Calculated properties

compound; space group; system; method; remark; result; expt.
ordered PbGe0.75Sn0.25; Cmm2, #35; (100)-plane biaxial strain: +3%; DFT (r2SCAN); -; "density of electronic states g(E) within roughly 0.2 eV on either side of the Fermi level 0.305 states/eV per atom; average in-plane stress (tensile positive) 1.136 GPa"; -
TiSnPb2O6; Fm-3m, #225; (001)-plane biaxial strain: +0.75%; DFT (r2SCAN); -; cell volume per atom 13 Å^3/atom; -
ordered SnS0.25Se0.25Te0.5; Cmmm, #65; -; r2SCAN-L; -; theoretical bandgap energy 0.0 eV; -
V3C; Cmcm, #63; -; GFN1-xTB (tight binding); doubtful: it relaxed to a cell whose proportions differ from the given one's by over 8%; cell volume per atom 11 Å^3/atom; -
ordered Cd0.5Hg0.25Zn0.25Te; Cm, #8; shear strain of +3% between the [001] and [010] directions; PET-MAD-S 1.6 (machine-learned potential); -; "E_strained − E_unstrained 1.419 meV per atom; stress in shear 0.484 GPa"; -
In2Ta2C; R-3m, #166; -; DFT (r2SCAN); -; theoretical bandgap energy 0.0 eV; -
ordered Zn1.5Cd0.5GaNO2; P1, #1; uniaxial strain ∥ [100]: +1.5%; DFT (r2SCAN); -; "a-axis lattice constant 5.401 Å; unit-cell parameter b 5.616 Å; lattice parameter c 5.669 Å; density 5.986 g/cm³; average nearest-neighbor distance 1.946 Å; shortest N–X distance (X in the first shell) 1.884 Å"; -
AgAuCl6; P312, #149; 0.5 GPa; DFT (PBEsol); doubtful: the gap is so narrow that the bands may be crossed or inverted; theoretical lowest direct bandgap 0.172 eV; -
C4H12CuN2O4; P21/c; at 2 GPa; HSE06+D3; -; "maximum distance from Cu to its first-shell neighbors 2.021 Å; dilatation ΔV/V -7.664 %"; -
Ni2Cu4Ti2B; I4/mmm, #139; cell parameters taken from Ti2Rh4Ni2B; DFT (r2SCAN); -; total magnetic moment per atom 0.4 μB/atom; -
C11H8BrN3O; P-1, #2; 2 GPa; rVV10; -; cell volume per atom 9 Å^3/atom; C11H8BrN3O (P-1) at ambient pressure: volume = 10.93 Å³/atom (173 K, diffraction)
Cr2Ti2HfN5; R3m, #160; (0001)-plane biaxial strain: +1.6%; DFT (LDA); -; "density of electronic states g(E) within roughly 0.2 eV on either side of the Fermi level 0.431 states/eV per atom; spin polarization near EF 12.05 %; maximum atom-resolved spin moment 2.466 μ_B"; -
Ni8Pt2Mn; C2/m, #12; -; DFT (PBEsol); -; ΔEf -0.1 eV/atom; -
ordered RuPSe0.5S0.5; P-1, #2; P-1 site ordering, fraction of unlike pairs = 57%; DFT (PBEsol); -; relative energy vs. the P-1 ordering with 36% heteroatomic pairs 4.699 meV per atom; -
ZnCaSrS3; Cmcm, #63; -; DFT (r2SCAN); -; "density 3.425 g/cm³; average nearest-neighbor distance 2.535 Å; a-axis lattice constant 3.978 Å; unit-cell parameter b 13.16 Å; lattice parameter c 10.72 Å; average distance from the Sr site to its 6 nearest neighbors 3.064 Å"; -
Pb4SSe2Te; F222; -; hybrid DFT (HSE06); -; cell volume per atom 30 Å^3/atom; -
Zr3VS3Se5; P3m1; -; PBEsol+DMFT; -; "long-time d-shell moment in the paramagnet (maximum over sites) 0.802 μ_B; largest equal-time local magnetic moment of any d shell 1.953 μ_B; ratio of the quasiparticle effective mass to the band mass 1.712"; -
SrPbO3 (strontium metaplumbate); R-3c, #167; -; DFT (r2SCAN); -; theoretical bandgap energy 0.8 eV; SrPbO3 (Pnma): band gap = 1.76 eV (optical)
ordered NiGeTe0.5Se0.5; P2_1, #4; -; DFT (PBEsol); -; cell volume per atom 17 Å^3/atom; -
Hf2Ge; I4/mcm, #140; uniaxial strain ∥ [001]: +1.5%; rMS-RPBEl; doubtful; density of electronic states g(E) within roughly 0.2 eV on either side of the Fermi level 0.402 states/eV per atom; -
Al6N5As; R3, #146; (0001)-plane biaxial strain: -0.5%; SevenNet-l3i5 (machine-learned potential); -; cell volume per atom 12 Å^3/atom; -
PtVS2Te2; P2/m, #10; -; rev-vdW-DF2; -; cell volume per atom 22 Å^3/atom; -
C26H18N4Ni; Cmc2_1, #36; 3 GPa; hybrid DFT (HSE06); -; "theoretical lowest direct bandgap 1.968 eV; hole effective mass (harmonic mean over directions) 1.536 m₀"; -
SnV3O8; P2, #3; -; rSCAN; -; total magnetic moment per atom 0.2 μB/atom; -